polar Pca2₁ Hf0.5Zr0.5O2 containing Ca on 3.12% of cation sites together with compensating O-site vacancies on 1.56% of O sites, (001) film at -2% biaxial strain, one quasi-random Zr16Hf15CaO63 cell; LDA (remark: not checked against measurements); unit-cell parameter a: 5.095 Å; cell parameter b: 4.901 Å; lattice parameter c: 5.109 Å
polar orthorhombic (Pca21) ZrO2 with Fe on 6.25% of the cation sites and compensating vacancies on 1.56% of the O sites, stress-free, one quasi-random Zr30Fe2O63 cell; HSE06 (remark: not checked against measurements); unit-cell parameter a: 5.259 Å; cell parameter b: 5.045 Å; lattice parameter c: 5.081 Å
perovskite-structured BaCeO3, stress-free, space group Pnma, pseudocubic axes a ≤ b ≤ c; LDA (remark: this method missed its lab check); cell parameter a: 4.330 Å; unit-cell edge length b: 4.348 Å; c: 4.348 Å; volume per formula unit: 81.87 Å³
B1 Pd2 (space group Pnnm); RPBE; a-axis lattice constant: 4.8155 Å; cell parameter along the b axis: 5.1801 Å; c: 3.1785 Å [experiment: a = 4.692, b = 5.127, c = 3.11 Å (diffraction, on the paper's own axes)]
TiO2 with a rutile-type crystal structure, (001) film strained 50% of the way to the lattice of WO2, space group I-4, the ideal rutile cell's axes a ≤ b; PBEsol (remark: not checked against measurements); cell parameter a: 4.742 Å; unit-cell edge length b: 4.742 Å; c: 2.897 Å; volume per formula unit: 32.56 Å³
polar Pca2₁ Hf0.5Zr0.5O2 containing Mg on 3.12% of cation sites together with compensating O-site vacancies on 1.56% of O sites, (001) film at -2% biaxial strain, one quasi-random Zr16Hf15MgO63 cell; PBEsol (remark: not checked against measurements); unit-cell parameter a: 5.129 Å; cell parameter b: 4.932 Å; lattice parameter c: 5.137 Å
zinc blende GaN with B on 12.5% of the cation sites, stress-free, one quasi-random Ga42B6N48 cell; r2SCAN (remark: not checked against measurements); unit-cell parameter a: 4.389 Å
rs-Al0.75Sc0.25N doped with 8.33 cation% Hf and 8.33 anion% C, stress-free, one quasi-random Al32Sc12Hf4C4N44 cell; r2SCAN+rVV10 (remark: not checked against measurements); unit-cell parameter a: 4.241 Å
perovskite superlattice with SrTiO3 and SrHfO3 layered parallel to the (111) plane, 2 and 2 cation planes in turn, stress-free, space group Pc, pseudocubic axes a ≤ b ≤ c; LDA (remark: not checked against measurements); cell parameter a: 3.941 Å; unit-cell edge length b: 3.954 Å; c: 3.954 Å; volume per formula unit: 61.59 Å³; avg. ∠M–X–M (X = anion linking MX₆ octahedra): 161.5 degrees; largest absolute difference between a cell angle and 90°: 0.2 degrees
Ca-alloyed RP Sr3Ti2O7 (1 Sr → Ca per 2 f.u.), stress-free, space group P1, the ideal Ruddlesden-Popper cell's axes a ≤ b; r2SCAN+rVV10 (remark: not checked against measurements); cell parameter a: 3.885 Å; unit-cell edge length b: 3.886 Å; c: 20.106 Å; volume per formula unit: 151.74 Å³; avg. ∠M–X–M (X = anion linking MX₆ octahedra): 174.6 degrees; largest absolute difference between a cell angle and 90°: 0.2 degrees
wurtzite-type GaN with scandium substituted on 41.7% of the cation sites, (0001) film at -3% biaxial strain, one quasi-random Ga28Sc20N48 cell; r2SCAN+rVV10 (remark: not checked against measurements); unit-cell parameter a: 3.233 Å; lattice parameter c: 5.360 Å
perovskite CaHfO3, (111) film at -2% biaxial strain, space group P21/c, pseudocubic axes a ≤ b ≤ c; LDA (remark: not checked against measurements); cell parameter a: 3.881 Å; unit-cell edge length b: 3.932 Å; c: 3.932 Å; volume per formula unit: 59.94 Å³; avg. ∠M–X–M (X = anion linking MX₆ octahedra): 144.3 degrees; largest absolute difference between a cell angle and 90°: 2.1 degrees
NbN (space group Fm-3m); r2SCAN (remark: in r2SCAN the structure is unstable, or nearly so, even before it's strained); a-axis lattice constant: 4.411 Å [experiment: a = 4.385 Å (cubic, powder)]
Sc-doped rutile TiO2 with 1 Sc replacing Ti and 1 interstitial H per 8 formula units, lowest arrangement found, stress-free, space group P1, the ideal rutile cell's axes a ≤ b; r2SCAN+rVV10 (remark: not checked against measurements); cell parameter a: 4.567 Å; unit-cell edge length b: 4.688 Å; c: 2.992 Å; volume per formula unit: 32.02 Å³; largest absolute difference between a cell angle and 90°: 1.5 degrees
polar Pca2₁ HfO2 containing Ca on 6.25% of cation sites together with compensating O-site vacancies on 3.12% of O sites, (111) film at +2% biaxial strain, one quasi-random Hf30Ca2O62 cell; PBEsol (remark: not checked against measurements); unit-cell parameter a: 5.274 Å; cell parameter b: 5.064 Å; lattice parameter c: 5.115 Å
rock salt Zn0.67Mg0.33O with Be on 16.7% of the cation sites, stress-free, one quasi-random Zn24Mg16Be8O48 cell; r2SCAN+rVV10 (remark: not checked against measurements); unit-cell parameter a: 4.208 Å
zinc blende GaN with Be on 4.17% of the cation sites and O on 4.17% of the anion sites, stress-free, one quasi-random Ga46Be2N46O2 cell; r2SCAN (remark: not checked against measurements); unit-cell parameter a: 4.480 Å
perovskite-structured CaTiO3, (001) film at +2% biaxial strain, space group Pmn21, pseudocubic axes a ≤ b; LDA (remark: not checked against measurements); cell parameter a: 3.842 Å; unit-cell edge length b: 3.842 Å; c: 3.715 Å; volume per formula unit: 54.85 Å³; avg. ∠M–X–M (X = anion linking MX₆ octahedra): 153.3 degrees
planar-constrained hexagonal h-AlN with 16.7% of the cations replaced by Y, clamped to the wurtzite phase's (0001) plane at -2% biaxial strain, one quasi-random Al40Y8N48 cell; LDA (remark: not checked against measurements); unit-cell parameter a: 3.142 Å; lattice parameter c: 4.751 Å
Cu3 Sn1 (space group P63/mmc); PBEsol; a-axis lattice constant: 5.4878 Å; c: 4.2437 Å
molybdenum (Mo); PBEsol; a-axis lattice constant: 3.130 Å [experiment: a = 3.147 Å (powder, 298 K, X-ray diffraction)]
polar o-HfO2 with 6.25% of the cations replaced by Ce, (111) film at -3% biaxial strain, one quasi-random Hf30Ce2O64 cell; PBEsol (remark: not checked against measurements); unit-cell parameter a: 5.173 Å; cell parameter b: 5.000 Å; lattice parameter c: 5.035 Å
KB6 (space group Pm-3m); r2SCAN; a-axis lattice constant: 4.211 Å [experiment: a = 4.232 Å]
polar Pca2₁ HfO2 containing Pb on 9.38% of cation sites together with compensating O-site vacancies on 4.69% of O sites, stress-free, one quasi-random Hf29Pb3O61 cell; LDA (remark: not checked against measurements); unit-cell parameter a: 5.227 Å; cell parameter b: 4.967 Å; lattice parameter c: 5.060 Å